Computed values

[DFT-PBEsol] tetragonal ordered Cd0.5Hg0.5Te (space group P-4m2), 2 + 2 superlattice: atomic volume = 34.4 Å³/atom
[HSE03] ZrTa2W3 (space group P4/mmm): atomic volume = 17.4 Å³/atom
[DFT (r2SCAN)] cubic GaP (gallium phosphide) (space group Pa-3): atomic volume = 18.7 Å³/atom; vs lab value: GaP (F-43m): volume 20.24 Å³/atom (diffraction)
[SCAN+rVV10] orthorhombic Rb2K3AgO2Te (space group Pmm2): atomic volume = 30.9 Å³/atom